Relaxed structures from a DFT study of interstitial Ta in HfSiO4 (I41/amd)

They can include metastable forms and reference structures, such as a clean host or a free molecule. Learned potentials proposed many of the starting structures, and made any amorphous part.

A periodic cell (Hf42O168Si42Ta, charge -2, atomic moments summing to 0.8 μB), relaxed in r2SCAN:
253
Lattice="-13.1625 0 5.9708 -6.5812 -13.1625 0 3.2906 3.2906 14.927" pbc="T T T"
O -4.512 -8.257 0.337
Si -3.292 -4.944 0.749
O -6.609 -10.382 1.114
O -6.918 -12.805 1.471
Si -7.735 -11.421 1.837
O -3.283 -6.177 1.813
O -3.302 -3.737 1.833
O -10.095 -12.761 1.853
Si -6.577 -4.944 2.236
Hf -3.288 -1.62 2.223
O -7.797 -8.3 2.637
O -5.362 -8.26 2.633
O -5.369 -1.684 2.638
O -1.258 -1.736 2.709
O -7.791 -4.939 3.312
O -5.357 -4.949 3.308
O -12.004 -11.523 3.363
O -7.853 -11.367 3.456
Si -6.576 -8.255 3.721
Hf -9.865 -4.937 3.721
Hf -3.281 -4.914 3.721
Si -6.572 -1.656 3.726
Hf -9.95 -11.507 3.772
O -9.844 -7 4.141
O -3.279 -7 4.133
O -9.8 -2.875 4.102
O -9.902 -9.426 4.172
O -3.304 -2.867 4.157
O -3.287 -0.423 4.167
O -13.149 -9.426 4.792
O -6.53 -9.439 4.828
O -13.182 -6.992 4.835
O -6.582 -7.016 4.779
O -6.567 -2.873 4.801
O -6.556 -0.432 4.792
O -0.011 -0.447 4.808
Hf -13.095 -11.513 5.202
Hf -6.561 -11.529 5.166
Si -9.856 -8.202 5.232
Hf -6.576 -4.936 5.219
Si -9.823 -1.688 5.215
Si -3.278 -1.649 5.229
Hf -13.155 -4.901 5.257
O -15.2 -11.494 5.539
O -17.749 -11.437 5.486
O -11.036 -11.513 5.613
O -11.07 -4.941 5.637
O -8.643 -4.935 5.637
O -4.503 -4.929 5.626
O -2.069 -4.921 5.631
O -8.622 -11.525 5.691
O -15.239 -8.294 6.326
O -11.061 -8.158 6.316
O -8.635 -8.224 6.299
O -4.492 -8.202 6.305
O -11.015 -1.884 6.28
O -4.485 -1.673 6.315
O -8.602 -1.638 6.282
O -2.066 -1.642 6.315
Si -9.85 -11.51 6.733
Hf -13.12 -8.229 6.719
Hf -6.572 -8.24 6.713
Si -9.857 -4.933 6.72
Si -3.287 -4.917 6.702
Hf -6.549 -1.624 6.722
Hf -13.064 -1.54 6.769
O -6.568 -10.295 7.139
O -12.863 -10.228 7.11
O -6.575 -6.156 7.116
O -13.139 -3.712 7.121
O -6.572 -3.724 7.124
O -6.348 0.392 7.112
O 0.015 0.419 7.137
Si -15.36 -11.468 7.158
O -13.161 -6.145 7.15
Ta -18.186 -11.865 7.386
O -16.474 -10.387 7.817
O -9.878 -10.286 7.8
O -9.856 -6.15 7.8
O -3.282 -6.135 7.768
O -9.829 -3.736 7.82
O -3.282 -3.71 7.793
O -9.702 0.405 7.753
O -3.31 0.433 7.805
Si -13.318 -11.485 8.147
Hf -16.446 -8.237 8.216
Hf -9.866 -8.217 8.217
Hf -3.275 -8.211 8.183
Si -13.15 -4.912 8.211
Si -6.577 -4.939 8.199
Hf -9.901 -1.652 8.195
Hf -3.293 -1.63 8.213
Si -0.012 1.643 8.207
O -14.368 -8.285 8.632
O -7.795 -8.222 8.609
O -5.358 -8.218 8.616
O -5.35 -1.682 8.647
O -7.79 -1.608 8.62
O -1.217 -1.644 8.636
O -11.927 -8.171 8.651
O -11.955 -1.781 8.689
O -12.007 -11.504 9.278
O -14.371 -4.923 9.289
O -11.939 -4.926 9.302
O -7.787 -4.943 9.286
O -5.357 -4.936 9.273
O -1.238 1.637 9.278
O 1.205 1.641 9.298
O -18.399 -11.58 9.377
O -14.34 -11.523 9.528
Hf -9.942 -11.506 9.684
Si -13.15 -8.226 9.718
Si -6.581 -8.224 9.69
Hf -9.863 -4.932 9.702
Hf -3.287 -4.907 9.674
Si -13.194 -1.688 9.727
Si -6.582 -1.644 9.707
Si -0.001 -1.648 9.715
Hf -16.425 -11.514 9.928
O -3.286 -6.977 10.038
O -16.439 -9.426 10.144
O -9.878 -9.434 10.12
O -9.852 -7.003 10.125
O -9.855 -2.874 10.131
O -3.276 -2.846 10.115
O -9.872 -0.442 10.141
O -3.3 -0.416 10.117
O -13.131 -9.421 10.821
O -6.605 -9.448 10.754
O -13.181 -6.999 10.784
O -6.599 -6.999 10.755
O -13.178 -2.875 10.837
O -6.602 -2.869 10.78
O -6.555 -0.452 10.816
O 0.003 -0.432 10.792
Si -3.298 -8.202 11.087
Si -16.436 -8.196 11.202
Si -9.877 -8.22 11.202
Hf -13.156 -4.938 11.205
Hf -6.585 -4.938 11.187
Si -9.87 -1.662 11.209
Si -3.285 -1.629 11.195
Hf -6.546 1.645 11.214
Hf -0.014 1.649 11.188
O -11.086 -4.944 11.618
O -8.655 -4.922 11.612
O -4.506 -4.901 11.581
O -2.076 -4.9 11.595
O -2.069 1.64 11.605
O -4.487 1.658 11.606
O 2.08 1.677 11.612
O -17.659 -11.52 11.702
O -15.226 -11.528 11.741
O -4.533 -8.214 12.118
O -15.224 -8.214 12.283
O -11.086 -8.207 12.281
O -8.666 -8.228 12.285
O -11.085 -1.65 12.291
O -8.657 -1.644 12.294
O -4.499 -1.645 12.275
O -2.069 -1.629 12.276
Hf -13.133 -8.229 12.708
Hf -6.604 -8.235 12.679
Si -9.869 -4.936 12.693
Si -3.297 -4.875 12.66
Hf -13.161 -1.64 12.702
Hf -6.579 -1.643 12.688
Hf 0.01 -1.643 12.699
Si -3.272 1.657 12.688
Si -9.874 1.637 12.784
O -13.141 -10.296 13.13
O -6.605 -10.325 13.067
O -13.156 -6.149 13.106
O -6.604 -6.128 13.069
O -13.154 -3.718 13.122
O -6.554 -3.707 13.102
O -6.557 0.42 13.13
O 0.031 0.419 13.111
O -3.308 -6.089 13.731
O -16.463 -10.291 13.81
O -9.857 -10.294 13.771
O -9.856 -6.147 13.776
O -9.886 -3.717 13.769
O -3.296 -3.685 13.766
O -9.886 0.416 13.838
O -3.298 0.435 13.761
Hf -3.29 -8.164 13.924
Hf -9.795 -8.22 14.206
Si -13.155 -4.937 14.188
Si -6.592 -4.933 14.171
Hf -9.874 -1.655 14.205
Hf -3.291 -1.622 14.178
Si -6.573 1.644 14.198
Si 0.019 1.65 14.183
O -5.396 -8.243 14.369
O -14.359 -8.222 14.592
O -11.918 -8.223 14.609
O -7.739 -8.208 14.608
O -11.945 -1.65 14.611
O -7.798 -1.651 14.598
O -5.36 -1.65 14.595
O -1.22 -1.652 14.599
O -7.815 -4.87 15.236
O -1.223 1.605 15.235
O -5.377 -4.99 15.259
O -14.376 -4.932 15.258
O -11.941 -4.937 15.267
O -7.799 1.64 15.268
O -5.356 1.645 15.274
O 1.216 1.703 15.278
Si -13.142 -8.227 15.682
Si -6.445 -8.173 15.742
Hf -9.87 -4.931 15.678
Hf -3.299 -4.93 15.658
Si -6.579 -1.646 15.672
Hf -9.879 1.644 15.709
Hf -3.274 1.651 15.677
O -16.437 -9.435 16.03
O -9.852 -9.439 16.088
O -9.861 -6.997 16.097
O -9.882 -2.853 16.09
O -3.295 -2.88 16.093
O -9.87 -0.429 16.12
O -3.294 -0.442 16.078
O -13.161 -6.998 16.743
O -6.571 -2.86 16.75
O -6.585 -0.426 16.741
O -13.164 -9.449 16.753
O -6.943 -6.924 16.778
O -13.163 -2.864 16.766
Si -9.891 -8.222 17.164
Hf -13.161 -4.945 17.17
Hf -6.628 -4.949 17.176
Si -9.87 -1.649 17.187
Hf -6.574 1.653 17.168
O -11.1 -4.918 17.585
O -8.682 -4.852 17.583
O -8.656 1.658 17.588
O -4.5 1.655 17.576
O -15.243 -8.185 18.117
O -11.119 -8.225 18.209
O -11.087 -1.654 18.259
O -8.647 -1.653 18.255
Hf -13.178 -8.226 18.708
Si -9.888 -4.9 18.667
Si -9.872 1.655 18.678
O -13.163 -6.138 19.048
O -13.158 -3.719 19.104
O -6.601 2.844 19.09
O -9.878 0.43 19.729
O -9.849 2.884 19.747
Si -13.159 -4.958 20.16
O -11.948 -1.647 20.573

A periodic cell (Hf42O168Si42Ta, charge +2, atomic moments summing to 0.8 μB), relaxed in r2SCAN:
253
Lattice="-13.1625 0 5.9708 -6.5812 -13.1625 0 3.2906 3.2906 14.927" pbc="T T T"
O -4.507 -8.239 0.342
Si -3.29 -4.92 0.742
O -6.705 -10.254 1.118
O -7.02 -12.699 1.228
O -9.882 -12.722 1.827
O -3.285 -6.136 1.823
O -3.305 -3.709 1.827
Si -6.825 -11.397 2.228
Si -6.582 -4.918 2.248
Hf -3.338 -1.643 2.241
O -5.365 -8.238 2.644
O -1.245 -1.709 2.649
O -7.798 -8.228 2.662
O -5.382 -1.63 2.656
O -11.952 -11.514 3.31
O -7.798 -4.928 3.326
O -5.364 -4.933 3.324
O -7.842 -11.378 3.437
Si -6.574 -8.232 3.735
Hf -9.87 -4.946 3.733
Hf -3.292 -4.92 3.737
Si -6.594 -1.643 3.737
Hf -9.919 -11.506 3.754
O -9.894 -9.446 4.146
O -9.873 -7.014 4.147
O -3.297 -7.002 4.141
O -9.884 -2.858 4.141
O -3.3 -2.852 4.145
O -3.279 -0.417 4.145
O -13.143 -9.451 4.803
O -6.525 -9.472 4.796
O -13.163 -7.022 4.807
O -6.579 -7.022 4.819
O -6.568 -2.859 4.814
O -6.591 -0.421 4.813
O -0.029 -0.398 4.773
Hf -13.119 -11.513 5.2
Si -9.874 -8.23 5.226
Hf -13.162 -4.968 5.21
Hf -6.575 -4.935 5.227
Si -9.822 -1.656 5.219
Si -3.275 -1.638 5.223
Hf -6.635 -11.514 5.307
O -15.197 -11.382 5.518
O -11.086 -11.519 5.645
O -11.088 -4.945 5.635
O -8.653 -4.941 5.639
O -4.502 -4.937 5.638
O -2.071 -4.932 5.635
O -8.667 -11.525 5.683
O -17.683 -11.67 5.962
O -15.237 -8.234 6.294
O -11.086 -8.234 6.309
O -8.647 -8.25 6.294
O -4.512 -8.21 6.311
O -8.623 -1.714 6.308
O -11.09 -1.632 6.279
O -4.487 -1.634 6.302
O -2.052 -1.641 6.295
Si -9.885 -11.526 6.747
Si -16.213 -11.401 6.728
Hf -13.157 -8.233 6.715
Hf -6.58 -8.211 6.724
Si -9.871 -4.968 6.714
Si -3.286 -4.935 6.719
Hf -13.332 -1.761 6.65
Hf -6.53 -1.653 6.717
O -13.173 -10.31 7.131
O -6.582 -10.308 7.137
O -13.164 -6.177 7.128
O -6.581 -6.152 7.132
O -13.155 -3.763 7.115
O -6.559 -3.721 7.13
O -6.574 0.432 7.128
O 0.007 0.433 7.135
Ta -11.518 0.098 7.469
O -9.433 0.459 7.726
O -16.333 -10.258 7.839
O -9.882 -10.306 7.811
O -9.868 -6.179 7.793
O -3.287 -6.151 7.802
O -9.877 -3.764 7.81
O -3.278 -3.719 7.797
O -3.292 0.418 7.812
Si -13.126 -11.521 8.215
Hf -16.447 -8.171 8.215
Hf -9.874 -8.239 8.211
Hf -3.295 -8.216 8.212
Si -13.161 -4.966 8.211
Si -6.573 -4.935 8.214
Hf -3.255 -1.653 8.215
Si 0.001 1.644 8.228
Hf -9.697 -1.762 8.276
O -14.381 -8.223 8.626
O -11.948 -8.239 8.622
O -7.795 -8.23 8.618
O -5.362 -8.223 8.629
O -7.692 -1.667 8.631
O -5.301 -1.642 8.63
O -1.191 -1.645 8.619
O -11.939 -1.634 8.653
O -18.52 -11.664 8.972
O -14.322 -11.489 9.334
O -11.919 -11.523 9.293
O -14.379 -4.937 9.286
O -11.944 -4.947 9.288
O -7.793 -4.93 9.289
O -5.359 -4.94 9.294
O -1.216 1.642 9.296
O 1.218 1.65 9.297
Hf -16.336 -11.473 9.742
Si -13.162 -8.229 9.702
Si -6.583 -8.225 9.702
Hf -9.867 -4.967 9.711
Hf -3.286 -4.93 9.703
Si -13.209 -1.656 9.711
Si -6.495 -1.646 9.724
Si 0.021 -1.644 9.703
Hf -3.282 1.637 9.717
O -16.47 -9.435 10.13
O -9.872 -9.45 10.118
O -9.876 -7.019 10.112
O -3.257 -7.008 10.135
O -9.817 -2.869 10.141
O -3.269 -2.864 10.12
O -9.836 -0.42 10.091
O -3.264 -0.431 10.125
O -13.16 -9.442 10.787
O -6.584 -9.44 10.783
O -13.165 -7.011 10.78
O -6.586 -7.01 10.783
O -13.15 -2.858 10.787
O -6.538 -2.859 10.798
O -6.544 -0.422 10.789
O 0.016 -0.428 10.78
Si -16.462 -8.208 11.203
Si -9.886 -8.233 11.191
Si -3.26 -8.225 11.209
Hf -13.161 -4.945 11.194
Hf -6.578 -4.933 11.198
Si -9.854 -1.628 11.199
Si -3.274 -1.648 11.201
Hf -0.008 1.645 11.197
Hf -6.548 1.651 11.216
O -17.678 -11.521 11.537
O -15.249 -11.5 11.609
O -11.085 -4.933 11.6
O -8.652 -4.945 11.605
O -4.503 -4.934 11.61
O -2.068 -4.923 11.604
O -4.503 1.645 11.61
O -2.076 1.65 11.613
O 2.068 1.67 11.606
O -15.242 -8.22 12.274
O -11.1 -8.224 12.269
O -8.672 -8.223 12.271
O -4.499 -8.217 12.276
O -11.086 -1.622 12.253
O -8.642 -1.619 12.278
O -4.492 -1.643 12.281
O -2.062 -1.649 12.283
Si -16.489 -11.509 12.676
Hf -13.169 -8.222 12.678
Hf -6.622 -8.216 12.667
Si -9.87 -4.93 12.683
Si -3.284 -4.919 12.68
Hf -13.149 -1.66 12.697
Hf -6.565 -1.645 12.698
Hf 0.003 -1.649 12.687
Si -3.292 1.65 12.693
O -13.17 -10.299 13.103
O -6.613 -10.293 13.096
O -13.163 -6.151 13.097
O -6.586 -6.147 13.097
O -13.154 -3.72 13.099
O -6.585 -3.715 13.101
O -6.588 0.434 13.102
O -0.037 0.431 13.088
O -16.491 -10.293 13.754
O -9.895 -10.294 13.763
O -9.879 -6.144 13.763
O -3.276 -6.146 13.754
O -9.87 -3.708 13.756
O -3.283 -3.714 13.773
O -9.901 0.438 13.752
O -3.302 0.433 13.769
Hf -3.412 -8.182 14.141
Hf -9.888 -8.219 14.165
Si -13.159 -4.936 14.179
Si -6.584 -4.931 14.179
Hf -9.859 -1.64 14.179
Hf -3.286 -1.63 14.181
Si -6.599 1.648 14.182
Si -0.082 1.647 14.162
O -5.425 -8.194 14.55
O -14.386 -8.231 14.583
O -11.951 -8.226 14.586
O -7.829 -8.226 14.588
O -11.931 -1.644 14.586
O -7.793 -1.64 14.597
O -5.36 -1.642 14.597
O -1.215 -1.641 14.594
O -14.373 -4.937 15.261
O -11.944 -4.936 15.26
O -7.797 -4.934 15.261
O -5.365 -4.923 15.257
O -7.816 1.648 15.261
O -5.388 1.648 15.268
O 1.116 1.628 15.254
O -1.276 1.655 15.255
Si -13.17 -8.23 15.651
Si -6.622 -8.221 15.667
Hf -9.87 -4.927 15.664
Hf -3.298 -4.878 15.668
Si -6.577 -1.644 15.675
Hf -9.88 1.65 15.672
Hf -3.323 1.65 15.674
O -16.428 -9.44 16.1
O -9.872 -9.442 16.071
O -9.862 -7.002 16.07
O -9.869 -2.856 16.08
O -3.29 -2.844 16.093
O -9.867 -0.418 16.088
O -3.296 -0.416 16.093
O -13.172 -9.44 16.747
O -13.166 -7.02 16.744
O -6.576 -7.009 16.75
O -13.151 -2.861 16.751
O -6.577 -2.858 16.758
O -6.584 -0.427 16.756
Si -9.861 -8.223 17.134
Hf -13.165 -4.922 17.155
Hf -6.587 -4.927 17.165
Si -9.869 -1.642 17.162
Hf -6.59 1.631 17.16
O -11.096 -4.954 17.583
O -8.658 -4.934 17.569
O -8.653 1.667 17.598
O -4.526 1.65 17.591
O -11.079 -8.231 18.198
O -11.086 -1.656 18.242
O -8.655 -1.645 18.246
O -15.232 -8.236 18.318
Hf -13.112 -8.224 18.573
Si -9.871 -4.944 18.65
Si -9.883 1.661 18.655
O -13.218 -6.183 19.086
O -13.164 -3.733 19.065
O -6.55 2.892 19.111
O -9.919 0.42 19.711
O -9.904 2.868 19.764
Si -13.17 -4.944 20.147
O -11.945 -1.637 20.561

A periodic cell (Hf42O168Si42Ta, charge +4, atomic moments summing to 0.9 μB), relaxed in r2SCAN:
253
Lattice="-13.1625 0 5.9708 -6.5812 -13.1625 0 3.2906 3.2906 14.927" pbc="T T T"
O -4.5 -8.23 0.348
Si -3.291 -4.898 0.739
O -6.707 -10.278 1.112
O -6.695 -12.791 1.311
O -9.851 -12.729 1.831
O -3.284 -6.109 1.823
O -3.309 -3.688 1.826
Si -6.761 -11.38 2.241
Si -6.585 -4.91 2.252
Hf -3.388 -1.636 2.254
O -1.298 -1.72 2.633
O -7.786 -8.231 2.661
O -5.353 -8.245 2.651
O -5.409 -1.625 2.666
O -11.933 -11.523 3.319
O -7.802 -4.914 3.33
O -5.366 -4.925 3.33
O -7.808 -11.429 3.412
Hf -9.904 -11.502 3.749
Si -6.567 -8.232 3.74
Hf -9.874 -4.947 3.732
Hf -3.294 -4.897 3.743
Si -6.619 -1.643 3.747
O -9.876 -9.453 4.144
O -9.867 -7.018 4.145
O -3.297 -6.965 4.147
O -3.28 -0.413 4.148
O -9.951 -2.836 4.202
O -3.308 -2.841 4.15
O -13.143 -9.464 4.807
O -6.523 -9.479 4.795
O -13.16 -7.039 4.807
O -6.573 -7.023 4.823
O -6.567 -2.856 4.827
O -6.603 -0.423 4.826
O -0.047 -0.388 4.754
Hf -13.121 -11.512 5.211
Si -9.864 -8.239 5.225
Hf -13.166 -5.007 5.195
Hf -6.572 -4.943 5.229
Si -9.85 -1.602 5.24
Si -3.265 -1.629 5.228
Hf -6.63 -11.502 5.334
O -15.246 -11.367 5.514
O -11.086 -11.53 5.649
O -11.098 -4.994 5.637
O -8.655 -4.976 5.635
O -4.503 -4.926 5.65
O -2.07 -4.926 5.641
O -8.661 -11.525 5.671
O -17.759 -11.756 6.183
O -11.081 -8.254 6.305
O -8.639 -8.262 6.296
O -15.232 -8.218 6.295
O -4.508 -8.185 6.325
O -8.628 -1.724 6.318
O -4.474 -1.628 6.304
O -2.041 -1.637 6.295
O -11.072 -1.467 6.399
Hf -13.398 -1.822 6.641
Si -9.877 -11.542 6.742
Si -16.26 -11.309 6.717
Hf -13.15 -8.244 6.719
Hf -6.574 -8.205 6.737
Si -9.874 -5.065 6.693
Si -3.283 -4.929 6.728
Hf -6.482 -1.654 6.701
O -13.181 -10.321 7.133
O -6.569 -10.308 7.143
O -13.163 -6.18 7.125
O -6.58 -6.146 7.136
O -13.156 -3.759 7.13
O -6.574 -3.713 7.141
O -6.587 0.421 7.14
O 0.023 0.436 7.134
O -9.462 0.549 7.745
O -9.868 -10.328 7.809
O -9.864 -6.238 7.802
O -3.284 -6.143 7.815
O -9.892 -3.849 7.785
O -3.271 -3.711 7.803
O -3.274 0.405 7.808
O -16.312 -10.202 7.863
Ta -11.334 0.042 7.875
Si -13.111 -11.526 8.222
Hf -9.862 -8.286 8.216
Hf -3.28 -8.207 8.231
Hf -16.438 -8.121 8.215
Si -13.16 -4.985 8.221
Si -6.571 -4.934 8.221
Hf -9.544 -1.973 8.243
Hf -3.228 -1.656 8.229
Si 0.018 1.643 8.236
O -11.941 -8.257 8.623
O -14.375 -8.213 8.632
O -7.783 -8.238 8.625
O -5.349 -8.22 8.64
O -12.052 -1.642 8.632
O -5.276 -1.644 8.624
O -1.172 -1.644 8.623
O -7.656 -1.664 8.651
O -18.47 -11.589 9.059
O -11.9 -11.525 9.291
O -11.936 -4.955 9.287
O -14.378 -4.939 9.289
O -7.802 -4.923 9.287
O -5.358 -4.939 9.302
O -1.2 1.636 9.3
O 1.231 1.654 9.306
O -14.305 -11.495 9.35
Si -13.153 -8.234 9.706
Si -6.57 -8.227 9.71
Hf -9.866 -5.042 9.737
Hf -3.277 -4.93 9.711
Si -13.313 -1.667 9.739
Si -6.438 -1.645 9.742
Si 0.041 -1.639 9.707
Hf -3.259 1.622 9.718
Hf -16.266 -11.338 9.83
O -10.025 -0.429 9.914
O -9.855 -9.473 10.124
O -9.867 -7.053 10.122
O -9.809 -2.88 10.114
O -3.263 -2.865 10.127
O -3.254 -0.437 10.13
O -16.445 -9.377 10.162
O -3.231 -7.007 10.152
O -13.159 -9.447 10.793
O -6.567 -9.44 10.793
O -13.149 -7.014 10.782
O -6.577 -7.012 10.792
O -13.187 -2.867 10.789
O -6.522 -2.859 10.801
O -6.508 -0.414 10.786
O 0.032 -0.426 10.785
Si -9.905 -1.6 11.137
Si -9.868 -8.265 11.204
Si -3.236 -8.224 11.225
Si -16.454 -8.144 11.232
Hf -13.163 -4.959 11.206
Hf -6.563 -4.94 11.206
Si -3.27 -1.651 11.21
Hf 0.003 1.646 11.201
Hf -6.501 1.654 11.233
O -17.647 -11.507 11.553
O -15.228 -11.504 11.635
O -8.647 -4.966 11.601
O -11.075 -4.939 11.596
O -4.493 -4.934 11.619
O -2.058 -4.917 11.609
O -4.48 1.642 11.614
O -2.058 1.644 11.62
O 2.074 1.666 11.631
O -11.109 -1.609 12.212
O -8.665 -1.528 12.185
O -15.23 -8.185 12.288
O -11.084 -8.239 12.275
O -8.652 -8.235 12.28
O -4.473 -8.22 12.295
O -2.06 -1.65 12.291
O -4.493 -1.642 12.287
Si -16.476 -11.502 12.708
Hf -13.153 -8.222 12.684
Hf -6.6 -8.22 12.672
Si -9.861 -4.929 12.684
Si -3.272 -4.918 12.687
Hf -13.149 -1.665 12.714
Hf -6.569 -1.64 12.692
Hf 0.002 -1.646 12.687
Si -3.272 1.649 12.699
O -13.156 -10.299 13.109
O -6.609 -10.29 13.102
O -6.558 -6.155 13.111
O -13.152 -6.149 13.098
O -13.141 -3.719 13.1
O -6.595 -3.715 13.099
O -6.577 0.438 13.103
O -0.036 0.43 13.096
O -9.851 -3.69 13.733
O -16.474 -10.282 13.771
O -9.881 -10.296 13.77
O -9.87 -6.137 13.769
O -3.254 -6.149 13.761
O -3.28 -3.714 13.783
O -9.9 0.441 13.767
O -3.295 0.435 13.777
Hf -3.362 -8.179 14.137
Hf -9.866 -8.218 14.17
Si -13.148 -4.936 14.182
Si -6.576 -4.928 14.182
Hf -9.857 -1.631 14.168
Hf -3.289 -1.626 14.186
Si -6.596 1.648 14.188
Si -0.099 1.65 14.156
O -5.356 -8.256 14.599
O -14.369 -8.231 14.585
O -11.931 -8.224 14.584
O -7.789 -8.221 14.587
O -11.918 -1.641 14.581
O -7.797 -1.63 14.574
O -5.367 -1.634 14.599
O -1.215 -1.633 14.594
O 1.122 1.627 15.241
O -14.362 -4.931 15.264
O -11.932 -4.928 15.259
O -7.788 -4.933 15.264
O -5.356 -4.916 15.26
O -7.813 1.646 15.268
O -5.389 1.645 15.277
O -1.274 1.662 15.268
Si -13.15 -8.229 15.643
Si -6.591 -8.225 15.673
Hf -9.861 -4.928 15.666
Hf -3.295 -4.866 15.673
Si -6.588 -1.636 15.673
Hf -9.875 1.655 15.691
Hf -3.336 1.652 15.672
O -16.406 -9.437 16.119
O -9.854 -9.444 16.075
O -9.838 -7.005 16.073
O -9.862 -2.855 16.072
O -3.288 -2.839 16.101
O -9.861 -0.416 16.092
O -3.297 -0.41 16.097
O -13.154 -9.439 16.742
O -13.143 -7.015 16.737
O -6.557 -7.013 16.753
O -13.138 -2.856 16.752
O -6.587 -2.851 16.757
O -6.599 -0.423 16.767
Si -9.833 -8.224 17.135
Hf -13.158 -4.91 17.151
Hf -6.58 -4.925 17.164
Si -9.867 -1.645 17.158
Hf -6.603 1.633 17.164
O -11.092 -4.964 17.584
O -8.651 -4.942 17.573
O -4.553 1.646 17.61
O -8.652 1.678 17.615
O -11.05 -8.233 18.206
O -11.079 -1.66 18.247
O -15.206 -8.239 18.347
O -8.658 -1.65 18.251
Hf -13.071 -8.206 18.528
Si -9.867 -4.96 18.648
Si -9.877 1.667 18.673
O -13.226 -6.186 19.098
O -13.155 -3.727 19.064
O -6.563 2.928 19.128
O -9.892 0.422 19.744
O -9.898 2.849 19.812
Si -13.166 -4.934 20.148
O -11.938 -1.619 20.567
